First-principles data

| Crystal | Space group | Case | Functional | Result | experiment |
|---|---|---|---|---|---|
| trigonal PbMn2Cl6 | P-31m, trigonal | - | GGA-PBEsol | computed bandgap 1.67 eV | - |
| monoclinic Cu2ZnSiSSe3 | Cm, monoclinic | Cm order with 67% unlike pairs | PET-OMAD-S (machine-learned potential) | volume 19.9 Å³ per atom | - |
| monoclinic C3Cl3BrN2S3 | P2_1/m, monoclinic | - | HSE06+D3(BJ) | CBM effective mass 4.02 m_e | - |
| tetragonal Hf2VW3 | P4/mmm, tetragonal | - | r2SCAN meta-GGA | volume 17.1 Å³ per atom | - |
| triclinic C3H6N8O6 | P-1, triclinic | - | DD-r²SCANH | computed bandgap 4.92 eV | - |
| rhombohedral PdCu2Zn2 | R-3m, rhombohedral | - | GGA-PBEsol | density of states within about 0.2 eV of the Fermi energy 0.242 states/eV per atom | - |
| triclinic C10H10O4S2 | P-1, triclinic | at 4 GPa | SCAN | CBM effective mass 1.34 m_e | - |
| rhombohedral Pd4In3 | R-3, rhombohedral | +2.25% uniaxial strain along [1-100], other dimensions held | HSE06 hybrid DFT | computed bandgap 0.00 eV | - |
| 1T-TaTe2 | P-3m1, trigonal | - | DFT-LDA | volume 25.1 Å³ per atom | TaTe2 (C2/m): volume 26.32 Å³/atom (diffraction) |
| monoclinic Ca2ZnNSb | P2_1/m, monoclinic | +1% biaxial strain in the (100) plane | optB88-vdW | volume 22.3 Å³ per atom | - |
| Cr3Fe | Cmcm | -0.8% biaxial strain in the (001) plane | GGA-PBEsol | magnetic moment 0.42 μB/atom | - |
| cubic perovskite BaMoO3 | Pm-3m | - | GGA-PBEsol | volume 13.0 Å³ per atom | - |